At the r2SCAN level, Zn2SeS (space group Cmmm) shows a mean electron mass of 0.18 electron masses. At the r2SCAN+rVV10 level, IrZr3 (space group I-42m) shows a calculated band gap of 0.00 eV. Measurements on IrZr3 (I-42m) find a band gap of 0 eV (a metal, no gap).